First-principles data

crystal & symmetry & system & observed & functional & remark & result \\
\hline
tetragonal Ba$_{2}$ZrSi$_{2}$O$_{8}$ & P4bm, #100 & - & - & GGA-PBE & - & average volume per atom 15.8 A^3/atom \\
cubic SiIn & Pm-3m, #221 & - & - & DFT-LDA & doubtful: it includes the strain energy of another functional's geometry & ΔE relative to I-4m2 95.41 meV atom⁻¹ \\
hexagonal Co$_{6}$ZrSiGe$_{5}$ & P6mm, #183 & - & - & GGA-PBEsol & - & unit cell dimension a 4.964 Å; c 7.674 Å; theoretical density 8.478 g cm⁻³; mean nearest-neighbour distance 2.414 Å; smallest first-neighbour distance of germanium 2.387 Å; longest Ge bond length in the first coordination shell 2.638 Å \\
TiSi & Cmmm & - & - & MACE-MPA-0 (machine-learned potential) & without LO-TO splitting & highest Γ-point phonon frequency 376 cm-1 \\
rhombohedral ordered YSc$_{0.5}$In$_{0.5}$N$_{2}$ & R3m, #160 & - & - & PET-MAD-S 1.6 (machine-learned potential) & - & bulk modulus K 166 GPa \\
SnSe2 & P6222 & - & SnSe2 (trigonal, P-3m1): density = 6.01 g/cm³ & GGA-PBE & - & theoretical density 3.543 g cm⁻³; mean nearest-neighbour distance 2.586 Å; unit cell dimension a 7.483 Å; c 8.021 Å; mean distance between the selenium site and the 2 closest atoms 2.586 Å \\
monoclinic ordered Sn$_{0.75}$Ge$_{0.25}$O$_{2}$ & C2/m, #12 & +1% biaxial strain in the (001) plane & - & GGA-PBEsol & - & average electron effective mass 0.17 m_e \\
hexagonal Y$_{2}$Ni$_{12}$As$_{7}$ & P-6, #174 & +2% biaxial strain in the (0001) plane & - & PET-OMat-S (machine-learned potential) & - & average volume per atom 14.1 A^3/atom \\
BiSb & Fm-3m & - & - & rSCAN & doubtful & average DOS within approximately ±0.2 eV of the Fermi level 0.178 states/eV per atom; mean Fermi velocity ⟨v$_{F}$⟩ 6.953 10⁵ m/s \\
In2GaAlO6 & R3 & +4.5% biaxial strain in the (10-10) plane & - & GGA-PBEsol & - & average volume per atom 11.5 A^3/atom \\
hexagonal GST-147 & - & +1% uniaxial strain along [0001], other dimensions held & - & HSE06@PBE & doubtful: the step to a band edge, which was taken from another method's bands, may not hold here & calculated minimum vertical band gap 0.338 eV \\
elpasolite Rb$_{2}$KVF$_{6}$ & - & -3.6% uniaxial strain along [111] & - & GGA-PBEsol & - & average DOS within approximately ±0.2 eV of the Fermi level 0.751 states/eV per atom; degree of spin polarisation around E$_{F}$ 100 %; maximum local spin moment 1.840 Bohr magnetons; E(ε) − E(0) 2.081 meV atom⁻¹; σ (uniaxial, tension positive) -1.075 GPa \\
R8 germanium & R-3, #148 & - & Ge (Fd-3m): volume = 22.63 Å³/atom (298 K, diffraction) & GGA-PBE & - & average volume per atom 21.6 A^3/atom \\
monoclinic ordered Ge$_{0.5}$Sn$_{0.5}$O$_{2}$ & P2$_{1}$, #4 & - & - & GGA-PBE & - & average electron effective mass 0.45 m_e \\
tetragonal Zr$_{2}$CN & P4/mmm, #123 & - & - & r²SCAN & - & bulk modulus K 249 GPa \\
tetragonal Sr$_{2}$NbZrO$_{6}$ & P4/mmm, #123 & at 12 GPa & - & GGA-PBEsol & - & average volume per atom 12.7 A^3/atom \\
cubic ordered Ta$_{0.75}$Nb$_{0.25}$C & Pm-3m, #221 & +0.8% biaxial strain in the (001) plane & - & r²SCAN & doubtful: it includes the strain energy of another functional's geometry & E(ε) − E(0) 3.713 meV atom⁻¹ \\
CsPdCrF6 & Imma & - & - & PBE+U & - & unit cell dimension a 7.619 Å; lattice constant b 7.631 Å; c 10.69 Å \\
Ba2MgF6 & P-3m1 & - & - & GGA-PBE & - & directionally averaged hole effective mass (harmonic mean) 6.871 m_e \\
rhombohedral Pb$_{3}$Si$_{3}$N$_{8}$ & R-3m, #166 & - & - & PET-MAD-S 1.6 (machine-learned potential) & without LO-TO splitting & highest Γ-point phonon frequency 788 cm-1 \\
trigonal lanthanum lutetium oxide & P3m1, #156 & - & - & GGA-PBE & doubtful & average electron effective mass 1.30 m_e \\
trigonal GeBi$_{4}$Te$_{7}$ & P-3m1, #164 & +1% biaxial strain in the (0001) plane & - & rev-vdW-DF2 & - & directionally averaged hole effective mass (harmonic mean) 0.082 m_e; E(ε) − E(0) 1.246 meV atom⁻¹; average in-plane stress (tensile positive) 0.619 GPa \\
tetragonal SrPd$_{2}$As$_{2}$ & I4/mmm, #139 & - & - & r²SCAN & - & formation enthalpy -0.85 eV atom⁻¹ \\
perovskite strontium stannate & Pnma, #62 & +2% uniaxial strain along [010] & - & PBE+D3 & - & directionally averaged hole effective mass (harmonic mean) 2.148 m_e; E(ε) − E(0) 2.839 meV atom⁻¹; σ (uniaxial, tension positive) 3.492 GPa \\
cubic mercury telluride & F-43m, #216 & +3% shear strain between [110] and [001] & - & GGA-PBEsol & - & mean nearest-neighbour distance 2.814 Å; smallest first-neighbour distance of tellurium 2.814 Å; longest Te bond length in the first coordination shell 2.824 Å \\
defect chalcopyrite CdGa2Se4 & I-4 & - & - & revTPSS & - & directionally averaged hole effective mass (harmonic mean) 0.327 m_e \\
Al3InP4 & Pm-3m & - & - & PBEsol+SOC & - & average DOS within approximately ±0.2 eV of the Fermi level 0.443 states/eV per atom \\
tetragonal ordered RbGeCl$_{1.5}$Br$_{1.5}$ & P-4m2, #115 & - & - & GGA-PBEsol & - & calculated minimum vertical band gap 0.348 eV \\
tellurium-I & - & -2% biaxial strain in the (0001) plane & unstrained Te (hexagonal chains, P3121): density = 6.25 g/cm³ (298 K); unstrained Te (hexagonal, P3121): a = 4.45, c = 5.9 Å & PBE+D3(BJ) & - & unit cell dimension a 4.224 Å; c 6.067 Å; theoretical density 6.782 g cm⁻³; mean nearest-neighbour distance 2.925 Å; smallest first-neighbour distance of tellurium 2.925 Å; longest Te bond length in the first coordination shell 2.925 Å \\
CuPt-type GaSb$_{0.5}$As$_{0.5}$ & - & - & - & CHGNet 0.3.0 (machine-learned potential) & - & average volume per atom 26.7 A^3/atom \\
BiSb$_{3}$S$_{6}$ & - & free-standing 2D crystal, +1.6% biaxial strain in its plane & - & PW91 & - & ionisation energy 5.83 eV \\
SnGe2O6 & C2 & - & - & PBE0@PBE & - & calculated minimum vertical band gap 5.144 eV \\